DFT results

Formula, Symmetry, System, experiment, Functional, Remark, Result
Al₂IrRh, P4/mmm, 1/1 SL, -, RPBE, -, mean atomic volume 14 Å³/atom
In2PSb, P-4m2, -, -, PET-OMAD-S (machine-learned potential), -, heat of formation -0.1 eV/atom
Os, P63/mmc, -, "resistivity = 9.5 μΩ cm (hcp, 273 K), resistivity = 9.5 μΩ cm (hexagonal close packed, 293 K), electron–phonon coupling constant = 0.39 (by McMillan's formula)", DFT-PBEsol, -, e-ph resistivity at 300 K (I ∥ ab) 8.038 uOhm cm; phonon resistivity ρph parallel to c at T = 300 K 5.383 uOhm cm; e-ph coupling constant 0.412; electron mean free path (EMFP) at 300 K 8.693 nm
BO₃Sc, R3̄c, using the LuBO₃ cell parameters, -, DFT-r2SCAN, -, calculated Eg^dir 4.270 eV
AsCaMg₂Sb, P3m1, 1/1 SL, -, DFT-PBEsol, -, calculated density 3.736 g cm⁻³; mean nearest-neighbour distance 2.801 Å; lattice constant a 4.492 Å; c-axis lattice parameter 7.260 Å; mean interatomic distance between antimony and its 7 nearest neighbouring atoms 2.974 Å; mean interatomic distance between arsenic and its 7 nearest neighbouring atoms 2.878 Å
AlInN₃Sc, P3m1, -, -, DFT-PBEsol, -, static dielectric constant κ 34
sinoite (N₂OSi₂), -, pressurized to 3 GPa, -, PBE0, -, calculated band-gap energy 7.5 eV
P₂Ru₂Sr, I4/mmm, -, "a = 4.033, c = 11.135 Å (diffraction)", DFT-PBEsol, -, calculated density 6.568 g cm⁻³; mean nearest-neighbour distance 2.500 Å; lattice constant a 4.019 Å; c-axis lattice parameter 11.01 Å; avg. NN distance at the Ru site (4 neighbors) 2.307 Å
Ti2RuCu, P4/mmm, -, -, DFT-PBEsol, -, single-crystal elastic constant C13 143.4 GPa; single-crystal elastic constant C33 217.3 GPa; single-crystal elastic constant C44 71.58 GPa; Poisson's ratio from the Hill-averaged bulk and shear moduli 0.334; longitudinal wave velocity of the polycrystalline aggregate 5.946 km/s; polycrystalline transverse sound velocity 2.967 km/s
BeS₂Zn, P4̄m2, -3.6% axial strain in the [100] direction, -, DFT-PBEsol, without LO-TO splitting, maximum zone-center phonon frequency (no LO-TO splitting) 584 1/cm
ordered AlAs₀.₅P₀.₅, P4̄m2, 1/1 SL, -, PET-OMAD-S (machine-learned potential), -, mean atomic volume 22 Å³/atom
hcp Zn, P6₃/mmc, "biaxial ε∥ = -1.2%, (0001) plane", unstrained Zn (P63/mmc): volume = 15.21 Å³/atom (diffraction), DFT-PBEsol, -, mean atomic volume 14 Å³/atom
AuLaSb₂, P4/nmm, -, volume = 25.66 Å³/atom (diffraction), PET-OMAD-S (machine-learned potential), -, mean atomic volume 25 Å³/atom
CaP₂Ru₂, I4/mmm, using the CaNi₂P₂ cell parameters, -, DFT-r2SCAN, -, D(E) averaged from about 0.2 eV below to about 0.2 eV above EF 0.284 states/eV per atom; intraband plasma frequency ωp (isotropic average) 4.776 eV; ωp (basal plane) 4.413 eV; c-axis Drude plasma frequency 5.428 eV; ρ × λ (directional average) 14.77 10⁻¹⁶ Ω m²; (ρλ)_ab 17.25 10⁻¹⁶ Ω m²
wurtzite AlN, P63mc, +1.2% uniaxial strain along [1-100], unstrained AlN (P63mc): volume = 10.43 Å³/atom (diffraction), DFT-r2SCAN, -, mean atomic volume 10 Å³/atom
InBN2, P-4m2, -3% biaxial strain in the (001) plane, -, PBE+D3, -, mean atomic volume 10 Å³/atom